| Compound | Space group | Case | Functional | Remark | Result | expt. |
|---|---|---|---|---|---|---|
| zinc indium gallium telluride ZnInGaTe₄ | I4̄ | - | PBE | - | bulk elastic modulus 27 GPa | - |
| gallium phosphate | I4̄ | neutral vacant phosphorus site, 30-atom cell | r2SCAN | - | theoretical width of the largest electronic gap close to E_F 3.280 eV; theoretical energy gap between occupied and unoccupied states 0.051 eV | undoped GaPO4 (P3121): band gap 7.1 eV |
| NOTa | C2/m | (001) surface plane, 19.3 Å film | PBE | - | avg. NN distance r_NN 1.951 Å; film thickness t from the outermost nuclear positions 17.62 Å; shortest nearest-neighbor distance 1.883 Å | - |
| CoGeNiSi | Pmn2₁ | (010) surface plane, 5.3 Å film | PBEsol | - | avg. NN distance r_NN 2.294 Å; film thickness t from the outermost nuclear positions 4.545 Å; shortest nearest-neighbor distance 2.237 Å | - |
| CuSe | P4/nmm | - | PBE+D3(BJ) | - | a 3.709 Å; cell length c 5.237 Å; mass per unit volume 6.570 g/cm³; avg. NN distance r_NN 2.425 Å; mean interlayer spacing ⟨d⟩ 5.237 Å | CuSe (klockmannite (α), P63/mmc): density 5.99 g/cm³ |
| Rh2O3(II)-type alumina | - | - | PBE | - | theoretical width of the largest electronic gap close to E_F 5.312 eV; theoretical energy gap between occupied and unoccupied states 5.312 eV | Al2O3 (phase not stated): band gap 8.85 eV (perpendicular orientation) |
| GePdPt₃Si₃ | Pm | aluminum-on-silicon substitution (next to 2 Ge, 1 Pd and 5 Pt), 8.33% Al | PBEsol | - | DOS near E_F (about ±0.4 eV) 0.253 states/eV per atom | - |
| niobium nitride | I4₁md | (110) surface plane, 4.1 Å film | PBEsol | - | surface energy γ 2.95 J/m2 | - |
| LiFeP | P4/nmm | Cu substituting for Fe, 1 in 8 | SCAN | doubtful: it includes the strain energy of another functional's geometry | ΔE_sub 0.33 eV | - |
| titanium tungsten oxide TiWO₅ | Pmn2₁ | - | PBEsol | - | formation enthalpy -2.51 eV atom⁻¹ | - |
| sodium aluminum silicide NaAlSi | - | (100) thin film, about 8 Å thick, with Zn for the outermost Al | LDA | doubtful | DOS near E_F (about ±0.2 eV) 0.628 states/eV per atom | - |
| ordered Cd₀.₂₅Zn₀.₇₅Se₀.₂₅S₀.₂₅Te₀.₅ | Cm | bromine-on-sulfur substitution, 1 in 4 | r2SCAN | - | ΔE_sub 1.28 eV | - |